KSbCl6 [No. 15] | r2SCAN+rVV10 | phonon contribution to the Helmholtz free energy (T = 50 K) 29 meV/atom | phonon contribution to the Helmholtz free energy (T = 100 K) 24 meV/atom | phonon contribution to the Helmholtz free energy (T = 200 K) 0.0 meV/atom | phonon contribution to the Helmholtz free energy (T = 298 K) -33 meV/atom | phonon contribution to the Helmholtz free energy (T = 600 K) -180 meV/atom | phonon contribution to the Helmholtz free energy (T = 1000 K) -433 meV/atom
Al2CrF9 [No. 164] | hybrid DFT (HSE06) | high-frequency dielectric constant 1.98 | refractive index (RI) 1.41 | birefringence 0.000 | R (below Eg) 0.028 | high-frequency polarizability α∞ 8.68 Å³ per formula unit
SrCo(PO4)2 [No. 12] | r2SCAN+U and HSE06 | max. polar LO freq. 1163 cm-1
Ba2ZnN2 [No. 139] | DFT (r2SCAN) | Ba-projected mean phonon frequency 91 cm-1 | Zn-projected mean phonon frequency 180 cm-1 | N-projected mean phonon frequency 344 cm-1
BaAgScSe2S [No. 63] | r2SCAN with spin–orbit coupling | intrinsic carrier concentration at 600 K 3.1e+14 per cm³ | intrinsic carrier concentration at 900 K 4.1e+16 per cm³
ErAgS2 [I41md] | r2SCAN with spin–orbit coupling | intrinsic electrical conductivity in the a direction divided by the relaxation time at 900 K 0.0027 ×10¹⁸ per Ω m s | c-axis electrical conductivity per relaxation time σ/τ of the undoped material at 900 K 0.0018 ×10¹⁸ per Ω m s
Ta3Sn [No. 223] | PBEsol with spin–orbit coupling | λep 2.13 | share of the total EPC constant due to the three lowest-frequency phonon branches 33 % | superconducting transition temperature 21 K | Tc (anisotropic) 19 K | Tc (McMillan) 17 K | superconducting transition temperature from the Allen–Dynes formula 20 K; vs experiment: superconducting temperature = 6.4 K (A15)
Cs3Tl2Cl9 [R-3c] | r2SCAN+rVV10 | rate of change of the top mode's frequency with pressure 9.9 cm-1/GPa | Gruneisen parameter of the highest phonon mode 0.66 | minimum phonon Gruneisen parameter with a low-frequency cutoff of 50 cm-1 0.52 | B0 18 GPa
Ag2Al2TeSe3 [No. 5], for T = 300 K | r2SCAN+rVV10 | lattice heat conductivity 0.71 W/(m K) | lattice thermal conductivity κ_pure of isotopically pure material 0.71 W/(m K) | phonon thermal conductivity κph in grains of size 100 nm 0.60 W/(m K) | phonon thermal diffusivity Dph 0.47 mm²/s | isochoric volumetric heat capacity 1.50 MJ/(m³ K) | Cv-weighted anharmonic phonon linewidth as % of frequency 4.7
YSb3S6 [No. 11] | r2SCAN and r2SCAN+rVV10 | high-frequency dielectric constant 8.96 | ε_ionic 27.0 | refractive index (RI) 2.99 | birefringence 0.440 | R (below Eg) 0.249 | high-frequency polarizability α∞ 42.3 Å³ per formula unit
Y3CuSnS7 [P63], holes | r2SCAN with spin–orbit coupling | S at carrier concentration 1e+18 cm⁻³ and T = 600 K 659 μV/K | S at carrier concentration 1e+19 cm⁻³ and T = 600 K 461 μV/K | S at carrier concentration 1e+20 cm⁻³ and T = 600 K 267 μV/K | S at carrier concentration 1e+21 cm⁻³ and T = 600 K 89 μV/K
half-Heusler MnNiSb [F-43m] | DFT (PBEsol) | bulk resistivity at room temperature 9.2 micro-ohm cm; vs experiment: resistivity = 23 μΩ cm (295 K)